Simulation summary

crystal, symmetry, case, theory, result, experiment
rhombohedral ordered Sc0.5Al0.5N, R3m, -, GGA-PBEsol, calculated band gap 2.95 eV, -
cubic CdS, F-43m, external pressure of 2 GPa, rSCAN, volume 24.4 Å³ per atom, CdS (F-43m) at ambient pressure: volume = 24.81 Å³/atom (diffraction)
O3-LiCoO2, -, -, PET-OMAD-S (machine-learned potential), bulk modulus 156 GPa, "bulk modulus = 141 GPa (layered rhombohedral (O3), powder, 300 K, high-pressure synchrotron XRD)"
tetragonal NbRuRhAl, P4mm, -, PET-OMat-S (machine-learned potential), bulk modulus 206 GPa, -
tetragonal AlBN2, P-4m2, -, GGA-PBEsol, bulk modulus 270 GPa, -
macedonite (PbTiO3), -, external pressure of 10 GPa, GGA-PBEsol, hole mass (harmonic mean over directions) 0.410 m_e, -
1T-SnS2, -, biaxially strained by +1.6% in the (0001) plane, HSE06@PBE, calculated band gap 1.87 eV, "SnS2 (P-3m1): band gap = 2.22 eV (single crystal, n-type, grown by chlorine vapor transport)"
zircon-type LuAsO4, -, at the lattice parameters of LuVO4, r²SCAN, calculated smallest direct gap 4.400 eV, -
zinc-blende AlP, -, +2% [111] uniaxial strain, PET-OMAD-S (machine-learned potential), mean lattice thermal conductivity at 300 K 82.67 W/(m K); lattice thermal conductivity across the c axis at 300 K 83.63 W/(m K); lattice thermal conductivity along the c axis at 300 K 80.75 W/(m K); mean lattice thermal conductivity at 300 K with a single isotope of each element 82.67 W/(m K), "unstrained AlP (cubic, F-43m): thermal conductivity = 92 W/(m K); unstrained AlP (sphalerite, F-43m): thermal conductivity = 92 W/(m K) (300 K); unstrained AlP (zincblende, F-43m): thermal conductivity = 0.9 W/(cm K)"
antiperovskite Sr3NSb, -, external pressure of 2 GPa, GGA-PBEsol, volume 26.1 Å³ per atom, -
tetragonal B2PN, P-4m2, -, PET-OMat-S (machine-learned potential), mean lattice thermal conductivity at 300 K 89.89 W/(m K); lattice thermal conductivity across the c axis at 300 K 92.39 W/(m K); lattice thermal conductivity along the c axis at 300 K 84.87 W/(m K); mean lattice thermal conductivity at 300 K with a single isotope of each element 94.55 W/(m K), -
cubic LaSc3P4, Pm-3m, -, GGA-PBEsol, density 4.029 g/cm³; mean distance to the nearest neighbour 2.736 Å; lattice constant a 5.473 Å; mean distance from La to its 6 nearest neighbours 2.736 Å; mean distance from Sc to its 6 nearest neighbours 2.736 Å, -
tetragonal PbZnS2, P-4m2, -, GGA-PBEsol, lowest optical phonon at the zone centre (negative if imaginary) 54.62 cm⁻¹; mean electronic relative permittivity 7.928; long-wavelength refractive index (mean over directions) 2.816, -
tetragonal TiWN, P4/nmm, -, GGA-PBEsol, lowest optical phonon at the zone centre (negative if imaginary) 57.68 cm⁻¹, -
CuAu-ordered Ga0.5Al0.5As, P-4m2, -, GFN1-xTB (tight binding), volume 22.8 Å³ per atom, -
trigonal In2ScN3, P-3m1, -, GGA-PBEsol, elastic constant C13 99.69 GPa; elastic constant C33 356.1 GPa; elastic constant C44 91.51 GPa; Poisson's ratio (Hill average) 0.258; longitudinal speed of sound in a polycrystal 6.806 km/s; transverse speed of sound in a polycrystal 3.888 km/s, -
NiAs-type LaI, -, -, GGA-PBE, density of states within about 0.2 eV of the Fermi level 0.523 states/eV per atom; mean Fermi velocity 3.603 10⁵ m/s, -
CdCl2-type CdBr2, -, +1.5% [11-20] uniaxial strain, PBE+D3(BJ), lattice constant c 18.78 Å; density 5.159 g/cm³; mean distance to the nearest neighbour 2.786 Å; shortest distance from Br to its first shell of neighbours 2.786 Å; longest distance from Br to its first shell of neighbours 2.810 Å; mean transverse strain -0.467 %, "unstrained CdBr2 (CdCl2 type, R-3m): c = 18.67 Å; unstrained CdBr2 (R-3m): density = 5.19 g/cm³ (298 K)"
Pt2Ga3, P-3m1, -, GGA-PBEsol, "resistivity times mean free path, ρλ (along c) 24.81 10⁻¹⁶ Ω m²", -
inverse perovskite Ba3PbO, -, -, GGA-PBEsol, bulk modulus 40 GPa, -
tetragonal TaAlRu2, P4/mmm, -, MACE-MPA-0 (machine-learned potential), elastic constant C44 120.8 GPa; Poisson's ratio (Hill average) 0.289; longitudinal speed of sound in a polycrystal 6.223 km/s; transverse speed of sound in a polycrystal 3.393 km/s; elastic Debye temperature 458.4 K, -
AlSb, F-43m, -, GW (G0W0@PBE), calculated smallest direct gap 2.284 eV, "smallest direct gap = 2.22 eV (300 K, optical)"
tetragonal ordered AlP0.5Sb0.5, P-4m2, external pressure of 1 GPa, GGA-PBEsol, hole mass (harmonic mean over directions) 0.239 m_e, -
rhombohedral ordered Mg0.5Cd0.5GeO3, R3, -, GGA-PBEsol, mean electron mass 0.26 electron masses, -
cubic Ti4CN3, Pm-3m, -, GGA-PBEsol, density 5.406 g/cm³; mean distance to the nearest neighbour 2.112 Å; lattice constant a 4.225 Å; mean distance from C to its 6 nearest neighbours 2.112 Å; mean distance from N to its 6 nearest neighbours 2.112 Å, -
Ti2InB, P63/mmc, -, GGA-PBEsol, resistivity at 300 K 21.8 μΩ cm, -
hexagonal Mg3In, P63/mmc, -, WC, density of states within about 0.4 eV of the Fermi level 0.413 states/eV per atom, -
CsCl-type ScCu, -, -, GGA-PBEsol, bulk modulus 98 GPa, -
Li3Sb, Fm-3m, at 3 GPa, GGA-PBEsol, shear modulus (Hill average) 34.18 GPa; Young's modulus (Hill average) 81.86 GPa; elastic constant C11 64.14 GPa; elastic constant C12 35.61 GPa; elastic constant C44 60.50 GPa, -
tetragonal Sr2ZnN2, I4/mmm, -, r²SCAN, volume 19.1 Å³ per atom, volume = 19.24 Å³/atom (diffraction)
Sc2AlN3, P-3m1, -, GGA-PBE, calculated smallest direct gap 1.850 eV, -
cubic TiNb, Pm-3m, -, GGA-PBEsol, energy of formation 0.07 eV per atom, -